Computed values

CuAlSe2 [Amm2], silicon replacing aluminum, on 1 of 9 sublattice sites
functional: rev-vdW-DF2
DOS near EF (about ±0.4 eV): 0.216 states/eV per atom

NaAgO [I4/mmm], (110) surface, 13.2 Å film
functional: DFT-PBEsol
CBM depth below vacuum: 2.54 eV

diamond cubic Sn(001), slab thickness 11.4 Å, H-passivated
functional: DFT-PBE
ionization potential (IP): 4.83 eV

Hf4S4Te3Se [P1]
functional: r²SCAN+D3(BJ)
ρ: 6.884 g/cm³
average nearest-neighbor distance ⟨dNN⟩: 2.622 Å
lattice parameter a: 7.250 Å
b-axis length: 7.505 Å
unit-cell parameter c: 7.506 Å
mean Se–neighbor distance (3 nearest neighbors): 2.682 Å

face-centered cubic Au(311), 12.5 Å thick
functional: MACE-MPA-0 (machine-learned potential)
γ_surf: 0.86 J m-2
lab value: Au (fcc, Fm-3m): mean surface energy 1.4 J/m²

Pt2Si [I4/mmm], neutral platinum interstitial, Pt-rich limit, 24-atom supercell
functional: DFT-PBEsol
defect formation energy: 2.33 eV

orthorhombic ZnGeN2(010) [Pna21], 13.0 Å thick
functional: DFT-PBE
CBM depth below vacuum: 4.44 eV

Cd5S2Se2Te [I-4m2]
functional: DFT-PBE
electron band mass: 0.08 m0

MnP-type NiSi
functional: LDA (VWN)
DOS near EF (about ±0.2 eV): 0.286 states/eV per atom

Fe2Ni2Tl2Te3S [C2]
functional: DFT-PBEsol
remark: not the ground state
mean S–neighbor distance (4 nearest neighbors): 2.196 Å
mean Te–neighbor distance (4 nearest neighbors): 2.521 Å

L12 PdNi3
functional: AM05
total magnetic moment per atom: 0.60 μB/atom
lab value: Ni0.75Pd0.25 (alloy, Fm-3m): saturation moment per atom 0.59 μB

ZrO2 [Pca21], (100) surface, 5.3 Å film
functional: DFT (LDA)
γ_surf: 1.58 J m-2
lab value: ZrO2 (monoclinic, P21/c): mean surface energy 2.9 J/m² (surface enthalpy, hydrated surface, averaged over facets, calorimetry on nanoparticles)

HfZrTiN3(010) [Imm2], 8.9 Å thick
functional: DFT-r2SCAN
workfunction: 2.15 eV

L12 La3In [Pm-3m], (111) surface, 11.7 Å film
functional: DFT-r2SCAN
workfunction: 3.07 eV

alpha-CdSO4 [Pmn21], (100) surface, 9.8 Å film
functional: DFT (LDA)
CBM depth below vacuum: 5.18 eV

Zn2ScInAl2O8 [C2/m]
functional: DFT (LDA)
computed electronic band gap: 2.65 eV